Calculated properties

In the lab, SrMnO3 (4H hexagonal perovskite, P63/mmc) shows a band gap of 2.5 eV (film, UV-Vis transmission).
Q: What does HSE give for 4H-strontium manganite [P6_3/mmc, No. 194]?
A: The calculated lowest direct bandgap is 3.60 eV, the ρ is 5.47 g/cc and the signed distance to the hull of all other phases (positive above) is -21 meV per atom.

Experiment gives SiO2 (P42/mnm) a shear modulus of 220 GPa (stishovite (rutile structure), 298 K, isotropic average) and a Young's modulus of 536.2 GPa (single crystal, Hill average of measured single-crystal constants).
Q: What does r²SCAN give for stishovite (SiO2) [P42/mnm]?
A: The rigidity modulus is 226.5 GPa and the modulus of elasticity is 547 GPa.

Q: What does r²SCAN give for GaCr4VSi2 [I4/mcm, No. 140]?
A: The cell volume per atom is 13.4 Å³/atom.

Task: estimate the r²SCAN result for Pb3ZnCa5 [P6_3/mcm, No. 193].
Answer: ρ 5.51 g/cc, signed distance to the hull of all other phases (positive above) 53 meV per atom, cohesive energy per atom 2.85 eV per atom and electronic DOS g(EF) 0.73 per eV per atom

Task: estimate the r²SCAN result for Fe2AcGe2 [I4/mmm, No. 139].
Answer: formation enthalpy -0.37 eV per atom

Task: estimate the r²SCAN result for Ga5CoNp [P4/mmm, No. 123].
Answer: calculated band gap Eg 0.00 eV

Q: What does r²SCAN give for IrRh3LuB4 [P2_1/m, No. 11]?
A: The magnetization M is 0.00 Bohr magnetons per atom.

Task: estimate the PET-MAD, by classical dynamics at 300 K result for cadmium metagermanate [I-4, No. 82] (temperature: 800).
Answer: αL(300 K) from MD with a universal MLIP 4.1 10⁻⁶/K

Q: What does r2SCAN+rVV10 give for GaTlF4 [I4/mcm, No. 140]?
A: The cell volume per atom is 14.4 Å³/atom.

Q: What does a test of r2SCAN's magnetic order (no splitting calculated) give for Dy2CoMnO6 [P21/m]?
A: The average altermagnetic splitting ⟨ΔE⟩ from HSE06 is 0.000 eV.

Q: What does r²SCAN give for Ga6Np [I4/mcm, No. 140]?
A: The largest site-resolved magnetic moment is 3.79 μB, the magnetisation μ0M is 0.00 T, the unsigned degree of spin polarisation at EF is 0.0 % and the energy of the lowest non-ferromagnetic order relative to the ferromagnetic state is -23 meV per magnetic atom.

Q: What does r2SCAN+U give for CrVO7P [P1, No. 1]?
A: The largest site-resolved magnetic moment is 1.72 μB, the magnetisation μ0M is 0.20 T and the energy of the lowest non-ferromagnetic order relative to the ferromagnetic state is 5 meV per magnetic atom.

Task: estimate the GGA-PBE result for V2CrO3 [P4/mmm, No. 123] (no spin).
Answer: ρ 5.70 g/cc, cohesive energy per atom 5.82 eV per atom and electronic DOS g(EF) 0.80 per eV per atom

Task: estimate the PBEsol+DMFT at 600 K result for NaMnS2 [C2/m] (kelvin: 600).
Answer: relative spectral weight of the magnetic ions at the poorer edge of that gap 38 %

Task: estimate the HSE result for Cu4Na2S3 [C2/m, No. 12].
Answer: calculated band gap Eg 1.06 eV

Q: What does GGA-PBE give for Pt5Sc3 [Cmmm, No. 65]?
A: The cell volume per atom is 17.0 Å³/atom.

Task: estimate the r2SCAN+rVV10 result for alpha-Eu2GeS4.
Answer: calculated lowest direct bandgap 0.26 eV

Q: What does HSE give for CdLaNaF6 [P3, No. 143]?
A: The calculated band gap Eg is 7.22 eV.

Task: estimate the GGA-PBE result for Ni2MnTa [I-4m2, No. 119].
Answer: formation enthalpy -0.16 eV per atom

Q: What does r²SCAN give for Sr2MnTcO6 [Fm-3m]?
A: The formation enthalpy is -2.50 eV per atom.

Task: estimate the GGA-PBE result for VLuB4 [Cmmm, No. 65].
Answer: ρ 7.73 g/cc, signed distance to the hull of all other phases (positive above) -15 meV per atom, cohesive energy per atom 6.49 eV per atom and electronic DOS g(EF) 0.17 per eV per atom

Task: estimate the r2SCAN+rVV10 result for CrAt3 [P6_3/mcm, No. 193].
Answer: calculated lowest direct bandgap 0.93 eV

Task: estimate the GGA-PBE result for AcOI [P4/nmm].
Answer: cell volume per atom 31.9 Å³/atom

As measured, MgSiN2 (Pna21) has a band gap of 5.6 eV (X-ray emission and absorption).
Task: estimate the r2SCANh result for chalcopyrite MgSiN2 [I-42d].
Answer: calculated band gap Eg 4.77 eV

Task: estimate the HSE result for Pt2KSe3 [R-3m, No. 166].
Answer: calculated band gap Eg 1.56 eV

Q: What does HSE give for Sn2Bi2Te2S3 [P-3m1, No. 164]?
A: The calculated band gap Eg is 0.41 eV.

Q: What does r2SCAN+D4 give for WAsOF7 [P1, No. 1]?
A: The cell volume per atom is 14.8 Å³/atom.

Task: estimate the r2SCAN+rVV10 result for trifluorosilane [Cmc2_1, No. 36].
Answer: ρ 2.13 g/cc, signed distance to the hull of all other phases (positive above) 4 meV per atom and cohesive energy per atom 4.51 eV per atom

Q: What does HSE give for RbCsCN2 [P-3m1, No. 164]?
A: The calculated lowest direct bandgap is 3.47 eV.

Task: estimate the r²SCAN result for rock-salt lanthanum antimonide [Fm-3m, No. 225].
Answer: magnetization M 0.00 Bohr magnetons per atom

Q: What does GGA-PBE give for Ir3Mg2La2Si3 [P-4m2, No. 115]?
A: The magnetization M is 0.00 Bohr magnetons per atom.

Q: What does r2SCAN+rVV10 give for BiMnLaO [P4/nmm, No. 129]?
A: The formation enthalpy is -1.91 eV per atom.